When ScGaAlN$_{3}$ (space group P3m1) (+1.5% biaxial (0001) strain at constant perpendicular cell length) is calculated with TM, the strain energy is 7.111 meV/atom and the mean in-plane normal stress in the tension-positive convention is 8.164 GPa.
We ran DFT-r2SCAN on ordered ZnS$_{0.5}$Se$_{0.25}$Te$_{0.25}$ (space group I$\bar{4}$) and found that its lowest optical-branch frequency at the BZ center (negative for an imaginary mode) is 74.12 cm-1, its directionally averaged lattice thermal conductivity κ$_{L}$ at 300 K is 14.19 W m⁻¹ K⁻¹, its lattice thermal conductivity perpendicular to the c axis at 300 K is 14.05 W m⁻¹ K⁻¹, its κ$_{ph}$ ∥ c at 300 K is 14.46 W m⁻¹ K⁻¹ and its isotopically pure lattice thermal conductivity κ$_{pure}$ at 300 K, averaged over x, y and z is 15.08 W m⁻¹ K⁻¹.
We ran DFT-r2SCAN on B$_{2}$NP (space group I$\bar{4}$2d) (ε_[100] = -2%, uniaxial) (remark: without LO-TO splitting) and found that its highest Γ-point phonon frequency is 948 cm-1.
We ran PET-MAD-S 1.6 (machine-learned potential) on TiIrCu4 (space group F-43m) and found that its cell volume per atom is 12 Å³ per atom.
When ScIn2AlN4 (space group R-3m) is calculated with DFT-PBEsol, the elastic modulus C$_{13}$ is 99.05 GPa, the elastic modulus C$_{33}$ is 409.0 GPa, the elastic modulus C$_{44}$ is 100.3 GPa, the Poisson's ratio (Voigt–Reuss–Hill average) is 0.259, the polycrystalline longitudinal elastic wave velocity v$_{l}$ is 7.348 km/s and the transverse wave speed c$_{T}$ in a polycrystalline solid is 4.191 km/s.
We ran MS1 on ordered Si$_{0.5}$Sn$_{0.5}$ (space group R3m) and found that its cell volume per atom is 27 Å³ per atom.
We ran DFT-PBEsol on Al$_{2}$GeO (space group I$\bar{4}$2d) and found that its computed energy gap is 0.0 eV.
We ran r2SCAN-L on Zr$_{4}$CN$_{3}$ (space group P$\bar{3}$m1) and found that its average DOS within approximately ±0.2 eV of the Fermi level is 0.275 states/eV per atom.
When TiRu2Ge (space group Fm-3m) (+3.6% shear strain between [110] and [001]) is calculated with DFT-PBEsol (remark: without LO-TO splitting), the highest Γ-point phonon frequency is 252 cm-1.
We ran TASK on TeSe$_{2}$ (space group C2) (ε_[010] = -1%, uniaxial) and found that its computed energy gap is 1.4 eV.
When MgAlB$_{4}$ (space group Immm) is calculated with PBEsol+D3, the average DOS within approximately ±0.2 eV of the Fermi level is 0.131 states/eV per atom.
When Cs2BaZn2Se3S (space group Cm) is calculated with DFT-r2SCAN, the computed direct band gap is 2.132 eV.
We ran r2SCAN+D3(BJ) on SnZnSe$_{2}$ (space group R3m) (pressure: 4 GPa) and found that its cell volume per atom is 24 Å³ per atom.
We ran DFT-PBEsol on ordered Hg$_{0.2}$Zn$_{0.8}$Te (space group R3m) and found that its bulk elastic modulus is 48 GPa.
We ran PET-OMAD-S (machine-learned potential) on Ga$_{2}$AlN$_{3}$ (space group Imm2) ((001) in-plane biaxial strain of -1%) and found that its cell volume per atom is 11 Å³ per atom.
When Rb$_{2}$KI$_{3}$ (space group P$\bar{3}$m1) is calculated with r2SCAN+D3(BJ), the computed energy gap is 4.4 eV.
When SrAg$_{2}$Zn$_{2}$ (space group I4/mmm) is calculated with sX-LDA, the average DOS within approximately ±0.2 eV of the Fermi level is 0.432 states/eV per atom.
We ran DFT-HSE06 on Ca$_{2}$ScS$_{3}$ (space group P$\bar{3}$m1) and found that its cell volume per atom is 21 Å³ per atom.
When AgCuCdSiS4 (space group I-4) is calculated with DFT-r2SCAN, the formation energy from the elements is -0.6 eV/atom.
We ran LAK on ZrVNb$_{2}$N$_{4}$ (space group Pmm2) (using the ZrTaNb$_{2}$N$_{4}$ cell parameters) and found that its computed energy gap is 0.0 eV.
When Co$_{2}$Zn$_{2}$Ge (space group P$\bar{3}$m1) (ε_[11$\bar{2}$0] = -0.8%, uniaxial) is calculated with DFT-r2SCAN, the lowest optical-branch frequency at the BZ center (negative for an imaginary mode) is 116.7 cm-1.
When AlBN2 (space group R3m) is calculated with PBEsol on HSE06 bands + SOC, the isotropic average of the electron mobility at T = 300 K is 259.1 cm²/(V s), the in-plane (basal) electron mobility at 300 K is 215.5 cm²/(V s), the μ$_{e}$ along c at 300 K is 346.4 cm²/(V s), the μ$_{e}$ along the stress axis at 300 K is 346.4 cm²/(V s), the electron mobility μ$_{e}$ at 300 K averaged over directions normal to the stress axis is 215.5 cm²/(V s) and the orientation-averaged mobility of holes at 300 K is 39.73 cm²/(V s).
We ran DFT-HSE06 on Sc3Ru2Cd (space group P4/mmm) (remark: doubtful) and found that its average DOS within approximately ±0.2 eV of the Fermi level is 0.579 states/eV per atom.
When Ga$_{3}$AlN$_{3}$As (space group P3m1) is calculated with DFT-PBEsol (remark: without LO-TO splitting), the highest Γ-point phonon frequency is 621 cm-1.
We ran DFT-r2SCAN on Ba$_{4}$CuZn (space group P4/mmm) and found that its lowest optical-branch frequency at the BZ center (negative for an imaginary mode) is 20.21 cm-1.
When SrFeCoSi$_{2}$ (space group F222) is calculated with SevenNet-0 (machine-learned potential), the cell volume per atom is 17 Å³ per atom.
When VS2 (space group P63/mmc) is calculated with r2SCAN+D3(BJ) (remark: without LO-TO splitting), the highest Γ-point phonon frequency is 444 cm-1. Experiment gives VS2 (P-3m1) a highest zone-centre phonon of 390 cm⁻¹ (powder, 5 K, far-infrared absorption in a CsI pellet).
When LaSeCl (space group Pnma) is calculated with DFT-r2SCAN, the mean clamped-ion dielectric constant is 6.294 and the zero-frequency electronic refractive index (directional average) is 2.509.
We ran DFT-PBEsol on ordered Mg$_{0.5}$Zn$_{0.5}$SiSb$_{0.5}$P$_{1.5}$ (space group P1) (remark: doubtful) and found that its mean clamped-ion dielectric constant is 11.62 and its zero-frequency electronic refractive index (directional average) is 3.409.
We ran DFT-PBEsol on LaSc3 (space group Cmmm) and found that its lattice parameter a is 6.656 Å, its b lattice parameter is 9.111 Å, its c lattice constant is 3.375 Å, its ρ is 4.443 g cm⁻³ and its average distance from each atom to its closest neighbor is 3.287 Å.
We ran DFT-PBEsol on ordered Sc$_{0.25}$In$_{0.375}$Ga$_{0.375}$N (space group P3m1) (remark: doubtful) and found that its static k value is 13.
When NaHTe (space group P2$_{1}$/m) is calculated with DFT-r2SCAN, the formation energy from the elements is -0.5 eV/atom.